DFT results

We ran PBE on Ni2RuCoGe4 (space group Pm, monoclinic) and found that its mean atomic volume is 14.1 Å³/atom.
When ordered Zr0.5Ti0.5SnTe4 (space group P2/m, monoclinic) ((100) plane strained biaxially by +0.8%) is calculated with LDA, the mean atomic volume is 29.8 Å³/atom.
We ran PET-MAD-S 1.6 (machine-learned potential) on dolomite-type SrB2SnO6 (space group R-3, rhombohedral) ((0001) plane strained biaxially by +2%) and found that its mean atomic volume is 12.1 Å³/atom. Experiment gives unstrained SrB2SnO6 (R-3) a volume of 11.82 Å³/atom (diffraction).
We ran PBEsol on Ta2O5 (space group Cmmm, orthorhombic) (uniaxially strained by +0.75% along [010]) and found that its mean atomic volume is 13.9 Å³/atom. In the lab, unstrained Ta2O5 (Pmmm) shows a volume of 12.73 Å³/atom (diffraction).